Calculated properties

We ran GGA-PBEsol on the hexagonal Hf2IrAl3(10-10) surface [P63/mmc, No. 194] and found that its work function is 3.87 eV.
We ran Boltzmann equation in PET-MAD, on a structure that the potential relaxed and DFT didn't on orthorhombic ordered Ge0.5Si0.5O2 [Cmmm, No. 65] (temperature: 300) and found that its mean LTC at room temperature (phonon Boltzmann equation, machine-learned force field) is 49.30 W m⁻¹ K⁻¹, its κph at room temperature along the most thermally conductive direction, from the BTE using a machine learning potential (MLP) is 63.33 W m⁻¹ K⁻¹, its κL along the lowest-κ direction at room temperature (MLIP, BTE) is 36.60 W m⁻¹ K⁻¹, its highest-to-lowest directional ratio of lattice thermal conductivity κl at room temperature obtained by solving the BTE with a machine learning potential (MLP) is 1.73, its mean phonon thermal conductivity κph at room temperature for isotopically pure material (Boltzmann transport, machine-learned force field) is 51.64 W m⁻¹ K⁻¹ and its phonon ⟨Γ/ω⟩ at room temperature (MLIP, BTE) is 0.71 %.
We ran r2SCAN+D4 on monoclinic Th2Te5 [C2/m, No. 12] and found that its second-highest principal plasma energy divided by the highest is 0.31 and its planar-surface αs is 62 %.
We ran r²SCAN on Al3Ge [P2/c] (no spin) and found that its density is 3.46 g/cc, its cohesive energy per atom is 3.54 eV/atom and its density of states at the Fermi level is 0.359 per eV per atom.
We ran HSE on rhombohedral ordered Hg0.5Cd0.5O [R-3m, No. 166] and found that its atomic volume is 16.6 Å^3/atom. Measurements on Hg0.5Cd0.5O (C2/m) find a volume of 15.04 Å³/atom (diffraction).
When monoclinic Ba6NiIn2 [P21/c, No. 14] is calculated with r²SCAN, the modulus of rigidity is 6 GPa and the elastic modulus is 15 GPa.
When tetragonal PdAg3H [P4/mmm, No. 123] is calculated with r²SCAN, the RMS Fermi velocity vF,rms is 11.16 10⁵ m/s, the Drude plasma frequency for E ∥ a is 7.08 eV, the b-axis plasma energy ħω_p is 7.08 eV and the c-axis plasma energy ħω_p is 6.73 eV.
When trigonal Mg8Ni3O12 [P3112, No. 151] is calculated with r2SCAN+U, the modulus of rigidity is 92 GPa and the elastic modulus is 231 GPa.
We ran r2SCAN+rVV10 on calcite-type InBO3 and found that its computed VBM–CBM gap is 3.63 eV. In the lab, it shows a band gap of 5.4 eV (powder).
We ran r2SCAN+U on orthorhombic Cs4BiFeO6 [Amm2, No. 38] and found that its density is 5.81 g/cc and its decomposition energy (negative if stable) is 34 meV/atom.
We ran r2SCAN+rVV10 on Sm5Bi6 [P4/nmm] (remark: 4f moments left out) and found that its net magnetic moment μ is 0.00 μB/atom.
When tetragonal Cs2NiSe16 [P-4b2, No. 117] is calculated with r2SCAN+rVV10, the atomic volume is 29.1 Å^3/atom.